At the PET-OMAD-S (machine-learned potential) level, KPb3 (R-3m) shows a Voigt–Reuss–Hill shear modulus of 8.91 GPa, a Hill-averaged Young's modulus of 22.89 GPa, a c11 of 23.61 GPa, a c12 of 11.89 GPa, a c13 of 11.18 GPa and a c33 of 52.60 GPa.
According to SevenNet-l3i5+D3(BJ) (machine-learned potential), magnesium germanium nitride (Cm) has a Voigt–Reuss–Hill shear modulus of 76.66 GPa, a Hill-averaged Young's modulus of 196.9 GPa, an isotropic Poisson ratio (VRH) of 0.284, a polycrystalline longitudinal elastic wave velocity vl of 7.621 km s⁻¹, a transverse sound velocity vt of the polycrystalline aggregate of 4.183 km s⁻¹ and a θD^el of 609.1 K.
At the PBEsol level, In4AsSb3 (I-42m) shows a Voigt–Reuss–Hill shear modulus of 22.28 GPa, a Hill-averaged Young's modulus of 57.70 GPa, a c11 of 66.65 GPa, a c12 of 36.97 GPa, a c13 of 37.07 GPa and a c33 of 66.33 GPa.
According to PET-MAD-S 1.6 (machine-learned potential), cesium tetrafluoroarsenate(III) (C2) has a Voigt–Reuss–Hill shear modulus of 3.56 GPa, a Hill-averaged Young's modulus of 10.01 GPa, an isotropic Poisson ratio (VRH) of 0.407, a polycrystalline longitudinal elastic wave velocity vl of 2.473 km s⁻¹, a transverse sound velocity vt of the polycrystalline aggregate of 0.981 km s⁻¹ and a θD^el of 119.5 K.
At the PBEsol level, RbCdBiBr6 (P312) shows a Voigt–Reuss–Hill shear modulus of 4.32 GPa, a Hill-averaged Young's modulus of 11.50 GPa, a c11 of 25.11 GPa, a c12 of 14.24 GPa and a c13 of 8.90 GPa.
According to PET-OMat-S (machine-learned potential), MnPdN2 (I-42d) has a Voigt–Reuss–Hill shear modulus of 22.46 GPa, a Hill-averaged Young's modulus of 64.93 GPa, a c11 of 237.8 GPa, a c12 of 191.2 GPa, a c13 of 169.2 GPa and a c33 of 245.8 GPa.
At the PET-MAD-S 1.6 (machine-learned potential) level, palladium monogermanide (Cmcm) (using the PdSb cell parameters) shows a Voigt–Reuss–Hill shear modulus of 23.49 GPa, a Hill-averaged Young's modulus of 59.68 GPa, an isotropic Poisson ratio (VRH) of 0.270, a polycrystalline longitudinal elastic wave velocity vl of 3.232 km s⁻¹, a transverse sound velocity vt of the polycrystalline aggregate of 1.814 km s⁻¹ and a θD^el of 218.4 K. Measurements on unstrained PdGe (orthorhombic MnP-type, Pnma) find a Debye temperature of 299 K (ceramic, calorimetric, low-temperature specific heat fit below 6 K).
According to PET-OMat-S (machine-learned potential), MgHf2Ni9 (P4/mmm) has a Voigt–Reuss–Hill shear modulus of 79.77 GPa, a Hill-averaged Young's modulus of 205.4 GPa, a c11 of 235.0 GPa, a c12 of 124.6 GPa, a c13 of 127.3 GPa and a c33 of 221.8 GPa.
At the SevenNet-0 (machine-learned potential) level, SnTiH6 (Fm-3m) shows a Voigt–Reuss–Hill shear modulus of 12.24 GPa, a Hill-averaged Young's modulus of 33.94 GPa, a c11 of 99.63 GPa, a c12 of 24.91 GPa, a c44 of 4.45 GPa and an isotropic Poisson ratio (VRH) of 0.386.
According to PBEsol, Li2CdSiS2Se2 (Fmm2) has a Voigt–Reuss–Hill shear modulus of 16.47 GPa, a Hill-averaged Young's modulus of 43.62 GPa, an isotropic Poisson ratio (VRH) of 0.324, a polycrystalline longitudinal elastic wave velocity vl of 4.199 km s⁻¹ and a transverse sound velocity vt of the polycrystalline aggregate of 2.141 km s⁻¹.
According to SevenNet-0 (machine-learned potential), CaLaBiZrO6 (R3) has a Voigt–Reuss–Hill shear modulus of 39.87 GPa, a Hill-averaged Young's modulus of 102.8 GPa, a c11 of 174.8 GPa, a c12 of 88.94 GPa, a c13 of 46.43 GPa and a c33 of 86.49 GPa.
At the PBEsol level, chalcopyrite cadmium germanium arsenide (I-42d) shows a Voigt–Reuss–Hill shear modulus of 28.99 GPa, a Hill-averaged Young's modulus of 75.19 GPa, a c11 of 90.09 GPa, a c12 of 48.49 GPa, a c13 of 49.31 GPa and a c33 of 81.73 GPa. In experiments on it, the shear modulus is 28 GPa, the Young's modulus is 74 GPa, the C11 is 94.5 GPa (chalcopyrite, single crystal, 290 K, ultrasonic wave velocity), the C12 is 60.5 GPa (single crystal), the C13 is 59.7 GPa (chalcopyrite, single crystal, 290 K, ultrasonic wave velocity) and the C33 is 86.6 GPa (single crystal).
At the PET-OMat-S (machine-learned potential) level, MgCoGa (P4/nmm) shows a Voigt–Reuss–Hill shear modulus of 29.90 GPa, a Hill-averaged Young's modulus of 79.10 GPa, a c11 of 130.2 GPa, a c12 of 40.81 GPa, a c13 of 48.29 GPa and a c33 of 134.2 GPa.
According to SevenNet-l3i5 (machine-learned potential), NaRhCl6 (R-3) has a Voigt–Reuss–Hill shear modulus of 3.61 GPa, a Hill-averaged Young's modulus of 9.69 GPa, a c11 of 14.75 GPa, a c12 of 5.48 GPa, a c13 of 8.51 GPa and a c33 of 19.48 GPa.
According to PBEsol, RbAg2TlSe2 (P-3m1) has a Voigt–Reuss–Hill shear modulus of 16.63 GPa, a Hill-averaged Young's modulus of 43.31 GPa, a c11 of 80.18 GPa, a c12 of 44.03 GPa, a c13 of 20.55 GPa and a c33 of 36.58 GPa.
According to PET-MAD-S 1.6 (machine-learned potential), W3Sn (Pm-3n) has a Voigt–Reuss–Hill shear modulus of 120.7 GPa, a Hill-averaged Young's modulus of 305.6 GPa, a c11 of 448.3 GPa, a c12 of 102.0 GPa, a c44 of 94.53 GPa and an isotropic Poisson ratio (VRH) of 0.266.
According to MACE-MPA-0 (machine-learned potential), BaTaCoO6 (P312) has a Voigt–Reuss–Hill shear modulus of 30.96 GPa, a Hill-averaged Young's modulus of 83.02 GPa, a c11 of 156.8 GPa, a c12 of 83.78 GPa, a c13 of 55.43 GPa and a c33 of 106.5 GPa.
According to SevenNet-0 (machine-learned potential), Fe2PdCo6 (C2/m) has a Voigt–Reuss–Hill shear modulus of 45.46 GPa, a Hill-averaged Young's modulus of 126.1 GPa, an isotropic Poisson ratio (VRH) of 0.387, a polycrystalline longitudinal elastic wave velocity vl of 5.188 km s⁻¹, a transverse sound velocity vt of the polycrystalline aggregate of 2.227 km s⁻¹ and a θD^el of 331.9 K.
According to PET-MAD-S 1.6 (machine-learned potential), Sr3Li2Zn2As4 (P-3m1) has a Voigt–Reuss–Hill shear modulus of 33.02 GPa, a Hill-averaged Young's modulus of 80.61 GPa, a c11 of 102.5 GPa, a c12 of 20.69 GPa, a c13 of 26.36 GPa and a c33 of 82.25 GPa.
According to PET-OMat-S (machine-learned potential), VCu8 (I4/mmm) has a Voigt–Reuss–Hill shear modulus of 43.09 GPa, a Hill-averaged Young's modulus of 117.1 GPa, a c11 of 209.7 GPa, a c12 of 72.98 GPa, a c13 of 128.7 GPa and a c33 of 159.7 GPa.
At the MACE-MPA-0 (machine-learned potential) level, BeAg2PbSe4 (I-4) shows a Voigt–Reuss–Hill shear modulus of 11.93 GPa, a Hill-averaged Young's modulus of 33.08 GPa, a c11 of 58.33 GPa, a c12 of 45.51 GPa, a c13 of 42.78 GPa and a c33 of 57.73 GPa.
According to PET-MAD-S 1.6 (machine-learned potential), NbMoAuAl5 (Pmm2) has a Voigt–Reuss–Hill shear modulus of 90.74 GPa, a Hill-averaged Young's modulus of 223.1 GPa, an isotropic Poisson ratio (VRH) of 0.229, a polycrystalline longitudinal elastic wave velocity vl of 6.088 km s⁻¹, a transverse sound velocity vt of the polycrystalline aggregate of 3.608 km s⁻¹ and a θD^el of 477.1 K.
At the SevenNet-l3i5 (machine-learned potential) level, Ag2Cu5 (R-3m) shows a Voigt–Reuss–Hill shear modulus of 33.52 GPa, a Hill-averaged Young's modulus of 92.28 GPa, a relative energy vs. the I4/mmm polymorph of 45.62 meV atom⁻¹, an isotropic Poisson ratio (VRH) of 0.377, a polycrystalline longitudinal elastic wave velocity vl of 4.287 km s⁻¹ and a transverse sound velocity vt of the polycrystalline aggregate of 1.908 km s⁻¹.
According to PBEsol, YScTl2Te4 (P2/m) has a Voigt–Reuss–Hill shear modulus of 22.42 GPa, a Hill-averaged Young's modulus of 56.03 GPa, an isotropic Poisson ratio (VRH) of 0.250, a polycrystalline longitudinal elastic wave velocity vl of 3.115 km s⁻¹, a transverse sound velocity vt of the polycrystalline aggregate of 1.799 km s⁻¹ and a θD^el of 188.2 K.